Simulation summary

Task: estimate the PBEsol result for Be4FeSn [F-43m, #216].
Answer: V/N 10 Å³ per atom

Q: What does vdW-DF give for CoCuSn2 [P-3m1, #164]?
A: The enthalpy of formation is 0.1 eV/atom.

Q: What does MS-PBEl give for Al5Ni4Rh [P4/mmm, #123] (remark: doubtful: it includes the strain energy of another functional's geometry)?
A: The enthalpy of formation is -0.8 eV/atom.

Q: What does PBEsol give for AgNi2S4 [P2/m, #10] (-0.8% isotropic strain within the (001) plane)?
A: The near-Fermi-level density of states (DOS, window half-width ≈ 0.4 eV) is 0.419 states/eV per atom, the strain-induced change in total energy is 0.952 meV/atom and the mean biaxial stress (tension positive) is -0.882 GPa.

In the lab, unstrained CaO4W (I41/a) shows a volume of 13.02 Å³/atom (298 K, diffraction).
Task: estimate the PBEsol result for CaO4W [I4_1/a, #88] (uniaxial strain ε = +1.5% along [001]).
Answer: V/N 13 Å³ per atom

Task: estimate the MACE-MPA-0 (machine-learned potential) result for BrI2Na3 [Cm, #8].
Answer: V/N 42 Å³ per atom

Task: estimate the r2SCAN+D3(BJ) result for C26H18Se2 [P-1, #2] (at 0.5 GPa).
Answer: softest optical mode frequency at q = 0 (negative if unstable) 31.26 cm-1

Q: What does HSE06 give for Mg2AgAlS4 [Ama2]?
A: The enthalpy of formation is -1.2 eV/atom.

Q: What does r2SCAN give for As4Si3 [P-43m, #215] (uniaxial strain ε = -4.5% along [111])?
A: The softest optical mode frequency at q = 0 (negative if unstable) is 100.5 cm-1.

Q: What does PBEsol give for Mg3Se5TeZn3 [P3m1, #156] (cell parameters taken from Cd3Zn3Se5Te)?
A: The computed minimum direct band gap is 0.771 eV.

Q: What does LDA give for LiRuO3 [R-3] (remark: doubtful: it includes the strain energy of another functional's geometry)?
A: The enthalpy of formation is -1.6 eV/atom.

Task: estimate the HSE06 result for S8V5 [C2/m, #12] (+1% isotropic strain within the (100) plane).
Answer: net magnetization 0.7 Bohr magnetons per atom